First-principles data

1. LBO (LiB3O5): r2SCANh computed E_g 8.12 eV [observed: band gap 7.75 eV (298 K, direct)]
2. RhAs in Pnma: DFT (LDA) computed E_g 0.00 eV [observed: band gap 0 eV (B31, a metal, no gap)]
3. ScAg2In4 in #139: DFT-r2SCAN computed E_g 0.00 eV
4. TiPd2 in #139: DFT-r2SCAN computed E_g 0.00 eV
5. LiZnF3 in #161: DFT-HSE06 computed E_g 7.03 eV
6. CaPt2Zn4 in #136: DFT-r2SCAN computed E_g 0.00 eV
7. Ca4MnO5 in #166: DFT-r2SCAN computed E_g 2.65 eV
8. NdMg4Ga2 in #65: DFT-r2SCAN (remark: 4f levels left out) computed E_g 0.00 eV
9. Zn5In2S8 in #3: DD-r2SCANH with spin-orbit coupling computed E_g 3.16 eV [observed: Zn5In2S8 (P3m1): band gap 2.88 eV (powder, diffuse reflectance)]
10. Y2ZrO5 in P21/c: DFT-HSE06 computed E_g 5.53 eV
11. SrGaTaO5 in C2/c: DFT-HSE06 computed E_g 5.25 eV
12. TaMoSe4 in #187: optB86b-vdW computed E_g 0.00 eV
13. double perovskite La2MgSnO6: DFT-HSE06 computed E_g 5.81 eV
14. Sr4Bi2O in #107: DFT-HSE06 computed E_g 1.47 eV
15. marcasite-type RuTe2: r2SCANh computed E_g 1.07 eV [observed: RuTe2 (phase not stated): band gap 0.25 eV (thermal gap)]
16. Li4Sr2MgGe2N6 in C2/m: DFT-HSE06 computed E_g 3.71 eV